Simulation summary

OsSb2 (space group Pnnm) by SCAN -> computed band gap 0.37 eV [measured: band gap = 0.2 eV]
ordoñezite (ZnSb2O6), structure from r2SCAN relaxation by r2SCANh -> computed band gap 2.56 eV [measured: band gap = 3.35 eV (powder, UV-vis diffuse reflectance)]
SnP2S6 (space group R3), lattice parameters and atomic positions from r2SCAN+rVV10 by LAK -> computed band gap 1.90 eV [measured: band gap = 2.3 eV (layered rhombohedral R3, single crystal, UV-Vis-NIR transmission)]
rock-salt LiCl (space group Fm-3m), on the r2SCAN structure by HSE -> computed band gap 7.79 eV [measured: band gap = 9.33 eV]
Cr3Si (space group Pm-3n) by r2SCANh -> computed band gap 0.00 eV [measured: band gap = 0 eV (A15, metallic, no gap)]
double perovskite Cs2NaBiCl6, lattice parameters and atomic positions from r2SCAN+rVV10 by HSE06 with spin-orbit coupling -> computed band gap 3.72 eV [measured: optical gap = 3.42 eV (UV-vis absorption)]
EuB6 (space group Pm-3m) by HSE -> computed band gap 0.00 eV
m-HfO2, structure from r2SCAN relaxation by G₀W₀@r2SCAN -> computed band gap 6.19 eV [measured: band gap = 6.0 eV (monoclinic, approximate)]